Computed values

With CAM-B3LYP, we obtain for ordered PbSe₀.₅S₀.₅ (#123) (shear strain of +3% between the [001] and [110] directions) a computed band-gap energy of 3.07 eV. As measured, unstrained PbSe0.5S0.5 (alloy, Fm-3m) has a band gap of 0.33 eV (300 K).

With DFT-PBEsol, we obtain for In₄AlAsSb₄ (#160) (under biaxial strain of -1.5% in the (0001) plane, other dimensions fixed) a computed band-gap energy of 0.00 eV.

With DFT-r2SCAN, we obtain for Ba₂Ir₄In₃Ga intermetallic (#115) a computed band-gap energy of 0.00 eV.

Calculations on Ta2VSnSe8 (P3m1) (-1% uniaxial strain along [11-20]) with DFT-HSE06 yield a computed band-gap energy of 0.00 eV.

Calculations on CaNb₂S₆ (calcium niobium sulfide) (#12) (uniaxial strain ε = -1% along [100]) with DFT (LDA) yield a computed band-gap energy of 0.89 eV.

With DFT-r2SCAN, we obtain for Ir₇Ag intermetallic (#42) a computed band-gap energy of 0.00 eV.

With DFT-HSE06, we obtain for Hf₂NbSn intermetallic (#63) a computed band-gap energy of 0.00 eV.

Calculations on VNi₅ intermetallic (#12) (lattice fixed to that of TiNi₅) with HSEsol yield a computed band-gap energy of 0.00 eV.

With DFT-HSE06, we obtain for MgPb₄Zn₂Te₇ (magnesium lead zinc telluride) (#44) (lattice fixed to that of MgCd₄Zn₂Te₇) a computed band-gap energy of 0.52 eV.

Calculations on C₁₇H₁₅NO₄ (#1) (at 6 gigapascals) with DFT (LDA) yield a computed band-gap energy of 2.02 eV.

With DFT-HSE06, we obtain for LaNi₇O₁₂ (lanthanum nickel oxide) (#204) (at 9 gigapascals) a computed band-gap energy of 0.00 eV.

Calculations on AtBr₂Cl (#36) with HSE06+D3 (remark: doubtful: it relaxed to a cell whose proportions differ from the given one's by over 8%) yield a computed band-gap energy of 2.28 eV.